Calculated properties

| Crystal | Space group | Case | Method | Result | lab value |
|---|---|---|---|---|---|
| VBSe | R-3m | lattice fixed to that of NbBSe | MS-B86bl | DOS near E_F (about ±0.2 eV) 0.314 states/eV per atom | - |
| BaCuNiF6 | C2 | - | HLE16 | largest on-site spin moment 1.662 μB | - |
| Hf3IrHg2Al3 | P-62m | at 12 GPa | DFT (PBEsol) | DOS near E_F (about ±0.2 eV) 0.325 states/eV per atom | - |
| Cs4Au2AsP | Amm2 | -0.8% uniaxial strain along [100] | HSE06 hybrid DFT | calculated smallest valence-to-conduction band gap at the same k-point 1.488 eV; hole conductivity effective mass (directional harmonic mean) 0.927 m0 | - |
| WNi8 | I4/mmm | - | DFT-LDA | V/N 10.6 Å^3/atom | - |
| Ca2TaPt4Si3 | P-4m2 | - | r2SCAN meta-GGA | K_0 143 GPa | - |
| Co2PtNi | P4/mmm | -1.6% (001) biaxial strain | DFT (PBEsol) | length of lattice vector a 3.521 Å; length of lattice vector c 3.714 Å; ρ 13.40 g/cc; average nearest-neighbor distance 2.490 Å; minimum first-shell distance around Pt 2.490 Å; longest Pt–neighbour distance in the first coordination sphere 2.559 Å | - |
| delafossite ScCuO2 | R-3m | +3% biaxial strain in the (0001) plane | GW (G₀W₀@r2SCAN) | calculated smallest valence-to-conduction band gap at the same k-point 3.445 eV | unstrained ScCuO2 (3-layer polytype, R-3m): optical gap 3.88 eV (powder, UV-vis absorption spectra) |